Formula	Space group	System	Functional	Remark	Highest Γ-point phonon frequency [cm-1]	experiment
CH3Cl	Cmc21	at 3 gigapascals	rVV10	without LO-TO splitting	3120	-
MgBa2Te2F2	P-4m2	-	PBE0	without LO-TO splitting	308	-
zinc blende boron phosphide	F-43m	-1% [110] uniaxial strain	r2SCAN	without LO-TO splitting	831	unstrained BP (zinc blende, F-43m): highest zone-centre phonon = 794 cm⁻¹ (300 K, Raman scattering)
BeMgGe2As4	I-4	-	r2SCAN	without LO-TO splitting	475	-
MAX-phase GaMo2C	-	-	PET-OMat-S (machine-learned potential)	without LO-TO splitting	576	-
PbNi4Sc	Cmmm	lattice parameters set to ScNi4Ga values	r2SCAN	without LO-TO splitting	430	-
Pd3NbTa	Cmcm	lattice parameters set to TaNbAu3 values	r2SCAN	without LO-TO splitting	192	-
AuAgSn	F-43m	-	PET-OMAD-S (machine-learned potential)	without LO-TO splitting	140	-